First-principles data

compound	symmetry	case	functional	result	lab value
Al2Ga2P3As	No. 156	-	HSE06	computed minimum direct energy gap 2.253 eV; median optical transition energy 5.425 eV	-
Bi2Sb4O8BrCl	No. 139	-	evGW@r2SCAN	computed minimum direct energy gap 2.549 eV	-
C6Cl4S6Ru2	No. 12	at 2 GPa	DSH	computed minimum direct energy gap 4.041 eV	-
Ba2N6BrCl	No. 6	-	HSE06	computed minimum direct energy gap 5.578 eV	-
cadmium sulfide	No. 160	-	PBE0	computed minimum direct energy gap 2.816 eV	CdS (P63mc): band gap = 2.42 eV
C5FeS5	No. 15	-	mBJ	computed minimum direct energy gap 2.465 eV	-
PbLaPSe	No. 160	-	LAK	computed minimum direct energy gap 1.935 eV	-
C10H4Br4N2	Cc	at 4 GPa	LDA	computed minimum direct energy gap 2.862 eV	-
Na4ZnAs2	No. 166	-	HSE12	computed minimum direct energy gap 1.577 eV	-
C6HBr2N3O6	C2	at 1.5 GPa	GW (G₀W₀@r2SCAN)	computed minimum direct energy gap 4.901 eV	-
aluminum niobate	No. 63	-	GW (G₀W₀@r2SCAN)	computed minimum direct energy gap 5.880 eV	-
Sr4Zr3HfO12	No. 123	at 2 GPa	HSEsol	computed minimum direct energy gap 5.255 eV	-